Calculated properties

TiNiGe2 in Pmn21
functional: DFT-r2SCAN
DOS near EF (about ±0.2 eV): 0.391 states/eV per atom

hexagonal SiC in P-6m2
functional: GFN1-xTB (tight binding)
DOS near EF (about ±0.2 eV): 0.401 states/eV per atom
⟨vF⟩: 5.728 10⁵ m/s
energy per atom referenced to form 1 in space group P63mc: 1350 meV/atom

Rb2WBr6 in Fm-3m
functional: DFT-r2SCAN
DOS near EF (about ±0.2 eV): 1.189 states/eV per atom
GH: 7.59 GPa
Young's modulus E in the Hill approximation: 19.53 GPa
single-crystal elastic constant C11: 21.80 GPa
single-crystal elastic constant C12: 11.98 GPa
single-crystal elastic constant C44: 10.17 GPa

monoclinic Cu5NiSn2 in Pm
functional: LAK
DOS near EF (about ±0.2 eV): 0.316 states/eV per atom

orthorhombic Fe2PtNi5 in Pmmm, keeping the Fe2CoNi5 lattice
functional: DFT-PBE
DOS near EF (about ±0.2 eV): 0.789 states/eV per atom
spin polarisation near the Fermi level: -57.36 %
highest spin magnetic moment among all atomic sites: 2.889 Bohr magnetons

cubic Zr3TiC4 in Pm-3m
functional: DFT-r2SCAN
DOS near EF (about ±0.2 eV): 0.113 states/eV per atom

monoclinic PtPd3SiGe3 in Pm, keeping the PtNi3SiGe3 lattice
functional: DFT-PBEsol
DOS near EF (about ±0.2 eV): 0.219 states/eV per atom

monoclinic ZrPt2NiSi4 in Pm, -1.2% [001] uniaxial strain
functional: DFT-PBEsol
DOS near EF (about ±0.2 eV): 0.529 states/eV per atom
elastic strain energy: 0.614 meV/atom
tension-positive uniaxial stress: -1.081 GPa

tetragonal ThPt2Si2 in I4/mmm, under biaxial strain of -1.2% in the (100) plane
functional: DFT-r2SCAN
DOS near EF (about ±0.2 eV): 0.438 states/eV per atom
elastic strain energy: 4.905 meV/atom
mean biaxial stress (tension positive): -3.705 GPa

rhombohedral Sc2Ni2SnSe in R3m
functional: DFT-PBEsol
remark: doubtful
DOS near EF (about ±0.2 eV): 0.103 states/eV per atom

tetragonal ZrNbN2 in P4/mmm, -2% [110] uniaxial strain
functional: DFT-PBE
DOS near EF (about ±0.2 eV): 0.443 states/eV per atom
elastic strain energy: 8.337 meV/atom
tension-positive uniaxial stress: -12.26 GPa

ZrHf3Si4 in Pmm2, on the lattice of ZrTi3Si4
functional: DFT-PBEsol
DOS near EF (about ±0.2 eV): 0.397 states/eV per atom

Hf2Ti7 in Amm2, +2% uniaxial strain along [100]
functional: DFT-PBE
DOS near EF (about ±0.2 eV): 0.973 states/eV per atom
elastic strain energy: 4.830 meV/atom
tension-positive uniaxial stress: 3.947 GPa

monoclinic Ru3NiSi4 in Pm, under biaxial strain of -1.2% in the (100) plane
functional: DFT-PBEsol
DOS near EF (about ±0.2 eV): 0.399 states/eV per atom
elastic strain energy: 4.334 meV/atom
mean biaxial stress (tension positive): -4.414 GPa

orthorhombic Zr2TiNbC2Si2 in Pmm2, under biaxial strain of +1.6% in the (010) plane
functional: DFT-r2SCAN
DOS near EF (about ±0.2 eV): 0.497 states/eV per atom
elastic strain energy: 7.124 meV/atom
mean biaxial stress (tension positive): 4.553 GPa

monoclinic Sn2PbSi5 in Pm, under biaxial strain of +3.6% in the (001) plane
functional: LAK
DOS near EF (about ±0.2 eV): 0.015 states/eV per atom

trigonal Ge2Sb2S5 in P-3m1, keeping the Ge2Ga2S5 lattice
functional: r2SCAN+rVV10
remark: doubtful
DOS near EF (about ±0.2 eV): 0.040 states/eV per atom

monoclinic Pt3PdSi4 in Pm, under biaxial strain of -1.2% in the (100) plane
functional: DFT-PBE
DOS near EF (about ±0.2 eV): 0.237 states/eV per atom
elastic strain energy: 3.824 meV/atom
mean biaxial stress (tension positive): -3.373 GPa

MnNbP2 in P-3m1, on the lattice of MnVP2
functional: WC
DOS near EF (about ±0.2 eV): 0.570 states/eV per atom
⟨vF⟩: 3.248 10⁵ m/s
spin polarisation near the Fermi level: 2.79 %
highest spin magnetic moment among all atomic sites: 1.214 Bohr magnetons

tetragonal MnCo3 in P4/mmm, under biaxial strain of +2% in the (001) plane
functional: r2SCAN+rVV10
DOS near EF (about ±0.2 eV): 0.789 states/eV per atom
⟨vF⟩: 2.825 10⁵ m/s
spin polarisation near the Fermi level: -62.82 %
highest spin magnetic moment among all atomic sites: 3.357 Bohr magnetons
lab value: unstrained Co0.75Mn0.25 (alloy, Fm-3m): ordered moment 0.6 μB (for Co, average moment)

cubic Cs3Rb in Fm-3m, under biaxial strain of -2% in the (111) plane
functional: PW91
DOS near EF (about ±0.2 eV): 0.759 states/eV per atom
⟨vF⟩: 5.582 10⁵ m/s

rhombohedral Pb5C4Ge in R3m, external pressure of 5 GPa
functional: DFT-PBEsol
DOS near EF (about ±0.2 eV): 0.190 states/eV per atom

monoclinic Hf4PtSi3 in Pm, under biaxial strain of +3% in the (001) plane
functional: DFT-PBE
DOS near EF (about ±0.2 eV): 0.606 states/eV per atom
elastic strain energy: 22.73 meV/atom
mean biaxial stress (tension positive): 6.438 GPa

CsCl-type NiAl
functional: r2SCAN+rVV10
DOS near EF (about ±0.2 eV): 0.399 states/eV per atom
GH: 85.57 GPa
Young's modulus E in the Hill approximation: 221.3 GPa
single-crystal elastic constant C11: 234.1 GPa
single-crystal elastic constant C12: 150.4 GPa
single-crystal elastic constant C44: 137.6 GPa
lab value: shear modulus 71.5 GPa (B2, 298 K), Young's modulus 188 GPa (B2, polycrystal, 298 K, stoichiometric), C11 211.5 GPa (B2), C12 143.2 GPa (single crystal), C44 116 GPa

trigonal Ga2InAsSb2 in P3m1
functional: r2SCAN+rVV10+SOC
DOS near EF (about ±0.2 eV): 0.042 states/eV per atom

L10 CoPt in P4/mmm
functional: WC
DOS near EF (about ±0.2 eV): 1.099 states/eV per atom
spin polarisation near the Fermi level: -62.02 %
highest spin magnetic moment among all atomic sites: 1.858 Bohr magnetons
lab value: ordered moment 1.7 μB (for Co, on a powder)

monoclinic Pb3Ge5 in Pm, keeping the Sn3Ge5 lattice
functional: MS2
DOS near EF (about ±0.2 eV): 0.438 states/eV per atom

WC-type TaN
functional: DFT-PBE
DOS near EF (about ±0.2 eV): 0.034 states/eV per atom
GH: 242.6 GPa
Young's modulus E in the Hill approximation: 586.5 GPa
single-crystal elastic constant C11: 639.4 GPa
single-crystal elastic constant C12: 199.6 GPa
single-crystal elastic constant C13: 133.6 GPa
lab value: TaN (hexagonal): Young's modulus 590 GPa

MnP-type NiSi in Pnma, external pressure of 8 GPa
functional: MS2
DOS near EF (about ±0.2 eV): 0.246 states/eV per atom

V6PtPd in P4/mmm, +1% biaxial strain in the (001) plane, other dimensions held
functional: DFT-PBE
DOS near EF (about ±0.2 eV): 1.346 states/eV per atom
elastic strain energy: 3.570 meV/atom
mean biaxial stress (tension positive): 4.173 GPa

orthorhombic WHfO4 in Cmmm
functional: DFT-PBEsol
DOS near EF (about ±0.2 eV): 0.754 states/eV per atom

TiTe2, ultrathin sheet
functional: DFT-PBE
DOS near EF (about ±0.2 eV): 0.476 states/eV per atom